{"compound": "In3B2Sb5", "space_group": "No. 119", "method": "PET-OMat-S (machine-learned potential)", "bulk elastic modulus [GPa]": 52}
{"compound": "TiMo3S2Se6", "space_group": "No. 156", "method": "GFN1-xTB (tight binding)", "remark": "doubtful: it relaxed to a cell whose proportions differ from the given one's by over 8%", "average volume per atom [A^3/atom]": 19.4}
{"compound": "Ti7Ni", "space_group": "Im-3m", "method": "PET-OMat-S (machine-learned potential)", "remark": "without LO-TO splitting", "highest Γ-point phonon frequency [cm^-1]": 234}
{"compound": "Mg2CuGaSe4", "space_group": "No. 39", "method": "ωB97X", "calculated energy band gap [eV]": 6.32}
{"compound": "Pb3Ge5Se2Te6", "space_group": "Cm", "method": "PET-OMat-S (machine-learned potential)", "average volume per atom [A^3/atom]": 30.2}
{"compound": "LaBi", "space_group": "No. 123", "system": "at 6 GPa", "method": "WC", "average volume per atom [A^3/atom]": 28.5}
{"compound": "NaCuMnSe2", "space_group": "Cm", "system": "+1.6% biaxial strain in the (001) plane", "method": "DFT-r2SCAN", "remark": "doubtful", "directionally averaged hole effective mass (harmonic mean) [m_0]": 0.457}
{"compound": "Ag5In2Sn", "space_group": "No. 139", "method": "MS-B86bl", "remark": "doubtful: it includes the strain energy of another functional's geometry", "ΔHf [eV atom⁻¹]": 0.00}
{"compound": "HfTe", "space_group": "No. 129", "method": "LDA (VWN)", "near-Fermi-level density of states (DOS, window half-width ≈ 0.2 eV) [states/eV per atom]": 0.639, "⟨vF⟩ [10⁵ m/s]": 3.136}
{"compound": "pyrite-type SnO2", "space_group": "Pa-3", "method": "DFT-PBEsol", "calculated direct band gap [eV]": 0.891, "lab value": "SnO2 (P42/mnm): band gap 3.5 eV (approximate)"}
{"compound": "PtO2F", "space_group": "No. 20", "method": "DFT-r2SCAN", "lowest zone-centre optic mode frequency (negative when imaginary) [cm^-1]": 75.73}
{"compound": "InGa6N7", "space_group": "R3m", "method": "MACE-MPA-0 (machine-learned potential)", "elastic constant C44 [GPa]": 71.73, "VRH Poisson's ratio": 0.253, "theoretical Vickers hardness (Hv, empirical model) [GPa]": 13.22, "polycrystalline longitudinal sound velocity [km/s]": 6.582, "aggregate shear-wave velocity VS [km/s]": 3.784, "Debye temperature from elastic constants [K]": 542.8}
{"compound": "Mg2TiPb", "space_group": "No. 123", "method": "SG4", "Debye temperature from elastic constants [K]": 321.6}
{"compound": "K2SrPbSi2O7", "space_group": "No. 143", "method": "SevenNet-0 (machine-learned potential)", "remark": "without LO-TO splitting", "highest Γ-point phonon frequency [cm^-1]": 919}
{"compound": "Ag3CuBr8", "space_group": "No. 166", "method": "vdW-DF2", "average volume per atom [A^3/atom]": 28.3}
{"compound": "AgSnBi", "space_group": "No. 215", "method": "BLYP", "remark": "doubtful", "energy relative to the F-43m ordering [meV/atom]": 4.110}
{"compound": "Au4Li4Ge", "space_group": "No. 139", "method": "DFT-r2SCAN", "near-Fermi-level density of states (DOS, window half-width ≈ 0.2 eV) [states/eV per atom]": 0.295}
{"compound": "full-Heusler MnCo2Sn", "method": "BLYP", "net magnetic moment μ [Bohr magnetons per atom]": 1.25, "lab value": "net moment 1.26 μB/atom (at 5 K, by SQUID magnetometry, on a polycrystal)"}
{"compound": "MoP", "space_group": "No. 187", "system": "-2% biaxial strain in the (11-20) plane", "method": "PBEsol+DMFT", "largest long-lived d-shell local moment in the paramagnetic state [μB]": 0.021, "largest instantaneous d-shell moment m_inst [μB]": 1.709, "mass enhancement factor": 1.089}
{"compound": "ordered Sr2InZn3Sn1.5Ge2.5", "space_group": "No. 42", "system": "+1.5% biaxial strain in the (001) plane", "method": "DFT-r2SCAN", "near-Fermi-level density of states (DOS, window half-width ≈ 0.4 eV) [states/eV per atom]": 0.200, "strain energy per atom [meV/atom]": 3.837, "average in-plane stress (tensile positive) [GPa]": 1.654}
{"compound": "Y6IrO12", "space_group": "R-3", "system": "+3% uniaxial strain along [0001]", "method": "DFT-r2SCAN", "average volume per atom [A^3/atom]": 13.7}
{"compound": "Ni12SnSi3", "space_group": "P4/mmm", "method": "DFT-r2SCAN", "ΔHf [eV atom⁻¹]": -0.35}
{"compound": "PtRhNiAl3", "space_group": "No. 139", "method": "DFT-PBEsol", "average volume per atom [A^3/atom]": 13.0}
{"compound": "Fe4CoBi4", "space_group": "No. 87", "system": "on the lattice of Fe4CoSb4", "method": "DFT-r2SCAN", "near-Fermi-level density of states (DOS, window half-width ≈ 0.2 eV) [states/eV per atom]": 0.431, "spin polarization ratio near the Fermi energy [%]": -1.83, "largest atomic spin magnetic moment [μB]": 2.778}